| formula | symmetry | case | theory | remark | result | measured |
|---|---|---|---|---|---|---|
| Li3Ni2O6Sb | No. 12 | - | PBE+U | - | a-axis length 5.225 angstrom; b 9.042 angstrom; unit-cell parameter c 5.194 angstrom; conventional unit cell angle β 109.7 degrees | a = 5.183, b = 8.968, c = 5.158 Å (powder, X-ray diffraction, on the paper's own axes) |
| C3Si5 | No. 8 | [001]–[010] shear strain: +0.75% | SCAN | - | density of states N(E) averaged over approximately EF ± 0.2 eV 0.100 states/eV per atom | - |
| LiBeAs | P4/nmm | - | PET-OMat-S (machine-learned potential) | - | average volume per atom 14 Å3/atom | volume = 14.57 Å³/atom (diffraction) |
| hexagonal lanthanum oxide | - | (0001) plane strained biaxially by -1.5% | PBE+D3(BJ) | - | average volume per atom 16 Å3/atom | unstrained La2O3 (Ia-3): volume = 18.62 Å³/atom (diffraction) |
| GeO4Si | No. 65 | (001) plane strained biaxially by +2% | PBEsol | - | wavenumber of the lowest-lying optical phonon at the Brillouin zone centre (negative if imaginary) 186.4 cm-1; ⟨ε∞⟩ 3.936; polarization-averaged long-wavelength refractive index 1.984 | - |
| HfNbO6Pb2 | No. 123 | P4/mmm ordering, 67% unlike pairs | r2SCAN | - | average volume per atom 14 Å3/atom | - |
| CaMg2Sb2 | No. 164 | -0.5% [11-20] uniaxial strain | PBE | - | wavenumber of the lowest-lying optical phonon at the Brillouin zone centre (negative if imaginary) 75.00 cm-1; ⟨ε∞⟩ 10.67; polarization-averaged long-wavelength refractive index 3.266 | - |
| Cr2Ni3Zn | No. 123 | - | PBE | doubtful | net magnetic moment μ 0.0 Bohr magnetons per atom | - |
| Fe4Ni | I4/mmm | - | MEAM (force field) | - | modulus of rigidity (Hill average) 66.82 GPa; modulus of elasticity (Hill average) 177.3 GPa; elastic stiffness c11 205.1 GPa; elastic stiffness c12 149.6 GPa; elastic stiffness c13 151.2 GPa; elastic stiffness c33 223.6 GPa | - |
| MoO6W | No. 103 | (110) plane strained biaxially by -1% | PBEsol | - | theoretical smallest direct gap 0.858 eV | - |
| MnI2 (manganese(II) iodide) | No. 12 | +3.6% [010] uniaxial strain | mBJ | - | theoretical band-gap energy 2.2 eV | MnI2 (P-3m1): band gap = 4.4 eV (film, 1 layer, scanning tunnelling microscopy and spectroscopy) |
| zinc-blende ZnSe | No. 216 | uniaxial ε_[110] = +2.4%, ε⊥ = 0 | PBE | - | hole conductivity effective mass (directional harmonic mean) 0.215 m₀; E_strain 3.557 meV per atom; applied uniaxial stress (σ > 0 for tension) 2.294 GPa | unstrained ZnSe (zincblende, F-43m): hole mass = 0.6 m_e (300 K) |